Computed values

Calculations on GaAl3N4 (space group Pm) with HSE06 yield a calculated energy band gap of 5.0 eV. In the lab, Al0.75Ga0.25N (alloy, wurtzite, P63mc) shows a band gap of 5.25 eV (film, 300 K, deep-UV photoluminescence).